Calculated properties

Crystal; Space group; Case; Theory; Volume [Å^3/atom]; expt.
Al4 Co5 Ta1; P4/mmm; at 12 GPa; PBEsol; 11.1; -
phosphorus; Pm-3m; at 5 GPa; HSE06+D3(BJ); 13.0; P (Cmce) at ambient pressure: volume 19.03 Å³/atom (293 K, diffraction)
Hf1 Sn4 Ti5; P4/m; -; r2SCAN; 19.8; -
Ag1 Cu1 Ta1; P4/nmm; -; r2SCAN; 15.7; -